LaO2Zr in R-3m by r2SCAN => D(E) averaged from about 0.2 eV below to about 0.2 eV above EF 0.477 states/eV per atom, Fermi velocity averaged over the Fermi surface 5.597 10⁵ m/s
ordered Mg6ZnIn1.5Ga0.5 in P-6, +3% biaxial strain parallel to (10-10), zero out-of-plane strain by HSE06 => calculated band gap 0.0 eV
MoPt2Se6 in C2/m by rev-vdW-DF2 => atomic volume 21 Å³ per atom
ordered PbCdS1.5Se0.5 in P4/mmm by BEEF-vdW (remark: doubtful: it includes the strain energy of another functional's geometry) => formation energy per atom -0.5 eV atom⁻¹
RuTi4Al5 in P4/mmm by r2SCAN => mass density 4.535 g/cc, average nearest-neighbor distance 2.736 Å, a-axis length 2.896 Å, lattice parameter c 18.66 Å, avg. NN distance at the Ru site (12 neighbors) 2.642 Å
Cd3Mg2S6Zn in P2/m, uniaxial strain ∥ [001]: -1% by PBEsol (remark: doubtful: the gap is so narrow that the bands may be crossed or inverted) => calculated minimum direct band gap 0.805 eV
BaHfPb2O6 in P4mm by HSE06 => atomic volume 15 Å³ per atom
As3Hg2Sr2 in C2/m by SevenNet-l3i5 (machine-learned potential) => bulk modulus B0 40 GPa
chalcopyrite N2SnZn by B3PW91 => calculated band gap 1.5 eV
BiIn in P4/mmm, P = 2 GPa by r2SCAN => atomic volume 29 Å³ per atom [expt.: BiIn (P4/nmm) at ambient pressure: volume 29.88 Å³/atom (diffraction)]
P3Se4 in R-3m by r2SCAN+rVV10 => atomic volume 20 Å³ per atom
YZnAl4 in F-43m, on the lattice of YMgAl4 by HSE06 => calculated band gap 0.0 eV